With GGA-PBE, we obtain for BiMg2VO6 (Pnma, no. 62) a volume of 14 Å³ per atom.
Calculations on Tl4Nb2S11 (P-1, no. 2) with HSE yield a volume of 28 Å³ per atom. As measured, it has a volume of 25.44 Å³/atom (diffraction).
With vdW-DF-cx, we obtain for awaruite (FeNi3) a volume of 11 Å³ per atom. When it is measured, the volume is 11.14 Å³/atom (diffraction).
With GGA-PBE, we obtain for Ruddlesden-Popper Ba3Zr2S7 (P42/mnm, no. 136) a volume of 27 Å³ per atom. In experiments on it, the volume is 26.32 Å³/atom (153 K, diffraction).
Calculations on InPS4 (I-4, no. 82) with MS2 yield a volume of 25 Å³ per atom. Experimentally, it has a volume of 23.87 Å³/atom (diffraction).
Calculations on Ni2TiSn (Fm-3m) with r2SCAN+D3 yield a volume of 14 Å³ per atom. When Ni2TiSn (Fm-3m) is measured, the volume is 14.11 Å³/atom (diffraction).
With HSE, we obtain for tetragonal CsAuCl3 perovskite (I4/mmm) a volume of 32 Å³ per atom. In experiments on CsAuCl3 (I4/mmm), the volume is 30.49 Å³/atom (diffraction).
With PBE+D3, we obtain for LiMgVO4 (Cmcm, no. 63) a volume of 11 Å³ per atom. As measured, LiMgVO4 (Cmcm) has a volume of 10.80 Å³/atom (293 K, diffraction).